UB2O6 in C2/c was studied in r²SCAN+U, where its formation energy equals -2.9 eV/atom. In the lab, UB2O6 (C2/c) shows a formation enthalpy of -2543 kJ/mol (298.15 K, reaction calorimetry).